DFT results

When V5Mo2Al in I4/mmm is calculated with r2SCAN, the λ$_{dip}$ (reflectance) is 480 nm and the dip reflectance is 54 %.
We ran r2SCAN on MnLaSi$_{2}$ in Cmcm, #63 and found that its net spin moment is 0.00 μB per atom. In the lab, MnLaSi2 (Cmcm) shows a saturation moment per atom of 0.45 μB (powder, 4.2 K, magnetisation extrapolated to infinite field).
When Sn$_{2}$InCu$_{2}$ in C2/c, #15 is calculated with r2SCAN, the L* is 92, the CIELAB a* is -1, the b* is 1 and the C* (CIELAB color) is 1.
When TiZr$_{2}$MgN in P4/mmm, #123 is calculated with r2SCAN, the d ln μ/d ln V of the magnetic moment μ is 1.39 and the bulk modulus −V(∂P/∂V) is 134 GPa.